Computed values

formula; symmetry; functional; remark; result; observed
CuFe2NNi; P4/mmm; r2SCAN; -; "resistivity times mean free path along worst axis 14.4 ×10⁻¹⁶ Ω m²; spin polarisation of current 16 %"; -
CaCoSi2; P2_1/m; r2SCAN; -; "nearest neighbours (Co–Si) 2.25 Å; nearest neighbours (Ca–Si) 2.93 Å"; -
Fr2NbF6; C2/m; r2SCAN shifted to the HSE06 gap; -; "refractive index at long wavelengths 1.57; electronic permittivity 2.46; refractive index at 589 nm 1.59; birefringence at long wavelengths 0.022; birefringence at 589 nm 0.029; onset of direct absorption at 1 per μm 2.37 eV"; -
SrPdO3; R-3c; r2SCAN + spin-orbit coupling; -; "valence spin splitting 0.00 meV; valence spin splitting coefficient α 0.00 eV Å; conduction spin splitting 0.00 meV; conduction spin splitting coefficient α 0.00 eV Å"; -
LuNiSn4; Cmmm; r2SCAN; -; "nearest neighbours (Ni–Sn) 2.64 Å; nearest neighbours (Sn–Sn) 2.97 Å; nearest neighbours (Lu–Sn) 3.16 Å"; -
Rb3K3MgBr8; R-3m; r2SCAN+rVV10; -; "electron density of states mass 0.43 m_e; effective density of conduction states at 300 K 7e+18 per cm³; distance to the next conduction band 1.51 eV; hole mass 8.1 m_e; hole density of states mass 13 m_e; effective density of valence states at 300 K 1.2e+21 per cm³"; -
Fr2PuI6; Fm-3m; r2SCAN+U; -; sizes of spin moments (with spin-orbit coupling, Pu) 4.13 μB; -
AgAu2Ga; P4/mmm; r2SCAN; -; "reflectance (450 nm) 66 %; reflectance (550 nm) 70 %; reflectance (633 nm) 72 %; reflectance (650 nm) 72 %"; -
AlGa2Y2; P4/mbm; r2SCAN; -; "absorption of a small sphere in water (400 to 700 nm) 14 μm²/μm³; absorption of a small sphere in water (700 to 1350 nm) 5.7 μm²/μm³"; -
Mn5Co6Ga; Cmmm; r2SCAN; -; "shear modulus 121 GPa; Young's modulus 302 GPa; Poisson ratio 0.25; density 8.45 g/cm³; hydrostatic bulk modulus 202 GPa; universal anisotropy index 0.61"; -
GeSn3Zr5; P6_3/mcm; r2SCAN; -; resistivity times mean free path along worst axis 33.7 ×10⁻¹⁶ Ω m²; -
OsPtSc2; Fm-3m; r2SCAN; -; "states at the Fermi level per eV per atom of its element (Sc 3d) 0.11; states at the Fermi level per eV per atom of its element (Os 5d) 0.23; states at the Fermi level per eV per atom of its element (Pt 5d) 0.20"; -
La3NaS7Si; P6_3; r2SCAN; -; "electrons per atom (filled shells, La 5d) 1.7; electrons per atom (filled shells, La 4f) 0.2; band centre from the valence band top (filled shells, La 4f) -1.24 eV; electrons per atom (filled shells, Si 3p) 2.2; electrons per atom (filled shells, S 3p) 4.8; band centre from the valence band top (filled shells, S 3p) -1.85 eV"; -
La6O12Sb4Se3; Fd-3m; r2SCAN; -; "energy above hull 0.0 meV/atom; cohesive energy 5.72 eV/atom; density 6.26 g/cm³; formation energy with spin-orbit coupling -2.695 eV/atom"; -
C18H16FN; P-1; HSE06; -; calculated band gap 4.08 eV; -
Ba2La2CoW2O12; R-3m; r2SCAN+U; -; "energy above hull 25 meV/atom; density 7.63 g/cm³"; -
STlZr3; Cmcm; r2SCAN; -; mean interband ε2 from 800 to 2500 nm 31; -
BaSn; I4_1/amd; r2SCAN; -; volume 40.2 Å³/atom; BaSn (Cmcm): volume 38.53 Å³/atom (diffraction)
MoRh2Zn2; Cmmm; r2SCAN; -; "absorption of a small sphere in water (400 to 700 nm) 9.9 μm²/μm³; absorption of a small sphere in water (700 to 1350 nm) 3.4 μm²/μm³"; -
Ti2VNi; P4/mmm; r2SCAN; -; "quadrupole coupling size (V) 4.87 MHz; highest NQR line (V) 1.04 MHz; field gradient Vzz (Ni) -2.16 ×10²¹ V/m²; field gradient's asymmetry (Ni) 0.00; quadrupole coupling size (Ni) 8.46 MHz; highest NQR line (Ni) 4.23 MHz"; -
Au4Ge3SiSr2; P-4m2; r2SCAN; -; "interband ε2 (3 eV) 11; interband ε2 (5 eV) 7.1"; -
BaCa6O17V4; R-3m; r2SCAN; -; "mean Bader charge (Ba) 1.70 e; mean Bader charge (Ca) 1.62 e; mean Bader charge (V) 2.23 e; mean Bader charge (O) -1.20 e"; -
CsF10O6Re3; P-1; r2SCAN; -; "field gradient Vzz (Cs) -2.49 ×10²¹ V/m²; field gradient's asymmetry (Cs) 0.50; quadrupole coupling size (Cs) 0.207 MHz; highest NQR line (Cs) 0.043 MHz"; -
Ba2InP2; Cmc2_1; r2SCAN+rVV10; -; "nearest neighbours (In–P) 2.57 Å; nearest neighbours (Ba–P) 3.22 Å"; -
ErMn2; P6_3/mmc; r2SCAN; metallic, and in good metals electrons carry most of the heat; "bulk over shear modulus 1.29; longitudinal sound speed 3.85 km/s; transverse sound speed 2.38 km/s; mean sound speed 2.63 km/s; Debye temperature 291 K; minimum lattice thermal conductivity 0.66 W/(m K)"; -
CeRu2Si2; I4/mmm; r2SCAN; -; density 7.72 g/cm³; -
FeLaO6Po; P-31c; r2SCAN+U; -; "Neel temperature 3.0 K; mean field temperature 5.0 K; Curie Weiss temperature -11 K; magnon bandwidth 0.80 meV; fastest magnon speed 0.54 km/s; slowest magnon speed 0.22 km/s"; -
CuMg7O8; P4/mmm; HSE06; -; sizes of the largest moments within atomic spheres (Cu) 0.78 μB; -
Br2Fr3I; P-3m1; r2SCAN shifted to the HSE06 gap + spin-orbit coupling; -; "refractive index at long wavelengths 1.69; electronic permittivity 2.84; refractive index at 589 nm 1.72; birefringence at long wavelengths 0.003; birefringence at 589 nm 0.004; Abbe number 30"; -
Sc2Zn3Ga3; Pmmm; r2SCAN; -; states at the Fermi level 0.38 per eV per atom; -
CoGaIrZr; F-43m; r2SCAN; -; states at the Fermi level 0.29 per eV per atom; -
AsBaInO; Pmc2_1; r2SCAN+rVV10; -; electron effective mass 0.25 m_e; -